{"compound": "Ge5Si5C2", "space_group": "Pm", "system": "Ge-site Ga (Ga(Ge)) (site 2 of 5), 1 of 20 replaced", "method": "GGA-PBEsol", "remark": "doubtful", "substitution energy [eV]": 0.37}
{"compound": "ZrTi3O8", "space_group": "Cmmm", "system": "(100) facet, 9.7 Å thick film", "method": "LDA", "E_surf [J m⁻²]": 1.13}
{"compound": "MgSnO3", "space_group": "R32", "method": "r²SCAN", "atomic volume [Å³ per atom]": 11.2}
{"compound": "ZrNCl", "space_group": "R-3m", "method": "PET-MAD-S 1.6+D3(BJ) (machine-learned potential)", "atomic volume [Å³ per atom]": 17.4, "observed": "volume 17.29 Å³/atom (diffraction)"}
{"compound": "SiGe", "space_group": "Cm", "system": "neutral Si vacancy defect (Vac(Si)) (site 2 of 6), 36-atom supercell, Si-rich conditions", "method": "revPBE", "remark": "doubtful: it includes the strain energy of another functional's geometry", "ΔE_f [eV]": 2.26}
{"compound": "Sn3SeTe2", "space_group": "P-3m1", "system": "(11-20) facet, 8.7 Å thick film", "method": "HSE06@PBE", "calculated direct gap E_g,dir [eV]": 0.958}
{"compound": "Sb2SSeTe", "space_group": "P21/m", "method": "GGA-PBE", "remark": "doubtful: the gap is so narrow that the bands may be inverted", "electron band mass [m_0]": 0.15}
{"compound": "SnSi4Ge5", "space_group": "R3m", "method": "LDA", "density of states within about 0.4 eV of the Fermi energy [states/eV per atom]": 0.061}
{"compound": "SnSi3C4", "space_group": "P3m1", "system": "(11-20) facet, 8.0 Å thick film", "method": "LDA", "IP [eV]": 5.08}
{"compound": "In3GaP4", "space_group": "P-4m2", "system": "neutral P vacancy defect (Vac(P)) (next to 4 In), +1.6% biaxial strain in the (001) plane of the ordered structure, 32-atom supercell", "method": "GGA-PBE", "average nearest-neighbor outward relaxation at the defect site [Å]": -0.186, "max. displacement of host atoms [Å]": 0.201}
{"compound": "InAlPSb", "space_group": "P3m1", "system": "In-site Mg (Mg(In)), dopant: Mg, 11.1%", "method": "GGA-PBEsol", "density of states within about 0.4 eV of the Fermi energy [states/eV per atom]": 0.125}
{"compound": "SnSi4C3Ge2", "space_group": "R3m", "system": "(11-20) surface, 5.3 Å film", "method": "r2SCAN+SOC", "calculated band gap E_g [eV]": 0.00}
{"compound": "MgPt2Al", "system": "(001)-oriented slab, approximately 10 Å thick, indexed in the ordered unit cell, with Zn on the outermost Mg sites", "method": "optB88-vdW", "workfunction [eV]": 4.72}
{"compound": "GaSe", "system": "2D form", "method": "PBE+D3", "IP [eV]": 5.90}
{"compound": "HfZr2S6", "space_group": "C2/m", "method": "HSE06@PBE", "calculated direct gap E_g,dir [eV]": 1.861}
{"compound": "Al4PAs3", "space_group": "Pmm2", "system": "As-site Te (Te(As)) (site 2 of 2), 1 of 12 replaced", "method": "GGA-PBEsol", "remark": "doubtful", "substitution energy [eV]": 1.10}
{"compound": "Sn2S2SeTe", "space_group": "P3m1", "system": "Te-site Sb (Sb(Te)), -0.75% biaxial strain in the (0001) plane (indexed on the ordered cell), 1 in 4", "method": "PBE+D3(BJ)", "a-axis lattice constant [Å]": 3.764, "unit-cell parameter c [Å]": 12.55, "average bond length at the dopant site (3 nearest neighbors) [Å]": 2.863, "relative change in volume per atom [%]": 2.388}
{"compound": "Si3C", "space_group": "R3m", "system": "(11-20) facet, 9.9 Å thick film", "method": "GGA-PBEsol", "workfunction [eV]": 4.74}
{"compound": "HfSe", "space_group": "P-6m2", "system": "(11-20) facet, 3.5 Å thick film", "method": "GGA-PBEsol", "E_surf [J m⁻²]": 1.38}
{"compound": "BiSb3Se2Te4", "space_group": "Cm", "method": "PET-OMat-S+D3(BJ) (machine-learned potential)", "atomic volume [Å³ per atom]": 30.4}
{"compound": "CrFeTe2", "space_group": "P-3m1", "system": "(10-10) facet, 10.4 Å thick film", "method": "GGA-PBEsol", "remark": "doubtful", "density of states within about 0.2 eV of the Fermi energy [states/eV per atom]": 0.732, "spin polarisation in the vicinity of the Fermi level [%]": 26.89}
{"compound": "YScInN3", "space_group": "I4mm", "method": "GGA-PBEsol", "a-axis lattice constant [Å]": 3.309, "unit-cell parameter c [Å]": 14.01}
{"compound": "Hf2CN", "space_group": "R-3m", "system": "neutral Hf vacancy defect (Vac(Hf)), 52 atoms per supercell", "method": "GGA-PBEsol", "average nearest-neighbor outward relaxation at the defect site [Å]": 0.096, "max. displacement of host atoms [Å]": 0.114}
{"compound": "Zn3SO2", "space_group": "Cmc2_1", "system": "(110) facet, 10.4 Å thick film", "method": "PET-OMat-S (machine-learned potential)", "E_surf [J m⁻²]": 0.53}